Simulation summary

Q: What does SCAN give for tetragonal La₂O₆RuTi (space group P4/mmm) (at 8 gigapascals)?
A: The average DOS within approximately ±0.2 eV of the Fermi level is 0.247 states/eV per atom.

Q: What does RPBE give for trigonal Al₂Cu (space group P3̄m1)?
A: The average DOS within approximately ±0.2 eV of the Fermi level is 0.270 states/eV per atom and the ⟨vF⟩ is 9.360 10⁵ m/s.

Q: What does LDA give for tetragonal ordered Ba₀.₅Sr₀.₅TiSe₃ (space group P4/mmm) (at 4 gigapascals) (remark: doubtful)?
A: The average DOS within approximately ±0.2 eV of the Fermi level is 0.333 states/eV per atom.

Q: What does r2SCAN give for cubic Al₃Cr (space group Pm3̄m)?
A: The average DOS within approximately ±0.2 eV of the Fermi level is 0.304 states/eV per atom, the ⟨vF⟩ is 6.880 10⁵ m/s, the spin polarisation in the vicinity of the Fermi level is -1.18 % and the largest on-site spin moment is 3.064 Bohr magnetons.

Q: What does PBEsol give for orthorhombic FeMnNi₂ (space group Pmmm) (+2% biaxial strain parallel to (100), zero out-of-plane strain)?
A: The average DOS within approximately ±0.2 eV of the Fermi level is 0.850 states/eV per atom, the spin polarisation in the vicinity of the Fermi level is -51.85 % and the largest on-site spin moment is 3.352 Bohr magnetons.

As measured, PtSe2 (P-3m1) has a plasma energy of 1.09 eV (in the basal plane, 10 K, Drude-Lorentz fit to infrared conductivity).
Task: estimate the PBE+D3(BJ) result for 1T-platinum diselenide.
Answer: average DOS within approximately ±0.2 eV of the Fermi level 0.245 states/eV per atom, ⟨vF⟩ 4.601 10⁵ m/s, basal-plane Drude plasma energy ħω_p 3.083 eV, intraband plasma frequency ωp (E ∥ c) 2.622 eV, bulk resistivity × MFP, directional mean 28.21 10⁻¹⁶ Ω m² and basal-plane ρλ 26.75 10⁻¹⁶ Ω m²

Task: estimate the r2SCAN result for Ni4AgCuSn2 (space group Pm) (+3% shear strain between [001] and [010]).
Answer: average DOS within approximately ±0.2 eV of the Fermi level 0.570 states/eV per atom

Task: estimate the PBE result for hexagonal ordered Na₀.₅Li₀.₅Te (space group P6₃/mmc) (+1.5% biaxial strain parallel to (0001), zero out-of-plane strain) (remark: doubtful).
Answer: average DOS within approximately ±0.2 eV of the Fermi level 0.073 states/eV per atom

Task: estimate the LDA result for hexagonal BiRh (space group P6₃/mmc) (at the lattice parameters of PtBi).
Answer: average DOS within approximately ±0.2 eV of the Fermi level 0.772 states/eV per atom and ⟨vF⟩ 5.829 10⁵ m/s

Task: estimate the r2SCAN result for B1 zirconium nitride (under uniaxial strain of +1.5% in the [001] direction).
Answer: average DOS within approximately ±0.2 eV of the Fermi level 0.329 states/eV per atom, ⟨vF⟩ 10.26 10⁵ m/s, strain energy per atom 3.909 meV per atom and uniaxial stress σ (positive in tension) 7.104 GPa

Task: estimate the PBEsol result for monoclinic Br₂CuFV (space group P2/m) (at 2.5 gigapascals).
Answer: average DOS within approximately ±0.2 eV of the Fermi level 0.474 states/eV per atom, spin polarisation in the vicinity of the Fermi level 99.47 % and largest on-site spin moment 2.439 Bohr magnetons

Q: What does LDA give for tetragonal ordered Ta₀.₅Nb₀.₅C (space group P4/mmm)?
A: The average DOS within approximately ±0.2 eV of the Fermi level is 0.343 states/eV per atom.

Q: What does PBE+D3 give for trigonal AsIn₂N (space group P3m1) (+1% biaxial strain parallel to (0001))?
A: The average DOS within approximately ±0.2 eV of the Fermi level is 0.199 states/eV per atom, the ⟨vF⟩ is 3.481 10⁵ m/s, the strain energy per atom is 1.643 meV per atom and the average in-plane stress (tensile positive) is 1.174 GPa.

Task: estimate the PBEsol result for HfTiGe2Si2 (space group F222) (-1.6% biaxial strain in the (010) plane).
Answer: average DOS within approximately ±0.2 eV of the Fermi level 0.331 states/eV per atom, strain energy per atom 10.18 meV per atom and average in-plane stress (tensile positive) -6.655 GPa

Task: estimate the PBE result for a sheet of SMoO6.
Answer: average DOS within approximately ±0.2 eV of the Fermi level 0.231 states/eV per atom

Q: What does TPSS give for cubic CoRu (space group Pm3̄m) (at the lattice parameters of CoFe)?
A: The average DOS within approximately ±0.2 eV of the Fermi level is 1.384 states/eV per atom, the ⟨vF⟩ is 3.727 10⁵ m/s, the spin polarisation in the vicinity of the Fermi level is -49.42 % and the largest on-site spin moment is 1.239 Bohr magnetons.

Task: estimate the PBEsol result for alpha-titanium.
Answer: average DOS within approximately ±0.2 eV of the Fermi level 1.135 states/eV per atom and ⟨vF⟩ 2.682 10⁵ m/s

Q: What does PBEsol give for SnBiGaTe4 (space group R3m)?
A: The average DOS within approximately ±0.2 eV of the Fermi level is 0.368 states/eV per atom.

Experiment gives unstrained NbN (Fm-3m) a shear modulus of 165 GPa (Voigt average of elastic constants measured by neutron scattering), a C11 of 608 GPa (295 K, neutron scattering), a C12 of 134 GPa (295 K, neutron scattering) and a C44 of 117 GPa (295 K, neutron scattering). Experiment gives unstrained NbN (cubic, Fm-3m) a Young's modulus of 360 GPa (298 K).
Q: What does PBEsol give for delta-niobium nitride (at the lattice parameters of ZrN)?
A: The average DOS within approximately ±0.2 eV of the Fermi level is 0.573 states/eV per atom, the Hill-averaged shear modulus GH is 92.41 GPa, the modulus of elasticity (Hill average) is 238.6 GPa, the elastic constant C11 is 379.2 GPa, the elastic constant C12 is 96.05 GPa and the elastic constant C44 is 68.98 GPa.

Task: estimate the r2SCAN result for hexagonal Al₃Cu₃Ir₂ (space group P6̄m2) (at 6 gigapascals).
Answer: average DOS within approximately ±0.2 eV of the Fermi level 0.377 states/eV per atom

Task: estimate the LDA result for MnP-type NiSi (space group Pnma).
Answer: average DOS within approximately ±0.2 eV of the Fermi level 0.257 states/eV per atom

Task: estimate the LDA result for cubic CuPt₂Zn (space group Fm3̄m) (remark: doubtful).
Answer: average DOS within approximately ±0.2 eV of the Fermi level 0.166 states/eV per atom

Q: What does r2SCAN give for orthorhombic NbW₃ (space group Ama2)?
A: The average DOS within approximately ±0.2 eV of the Fermi level is 0.628 states/eV per atom.

Q: What does PBEsol give for trigonal C₃Nb₂W (space group P3̄m1)?
A: The average DOS within approximately ±0.2 eV of the Fermi level is 0.411 states/eV per atom.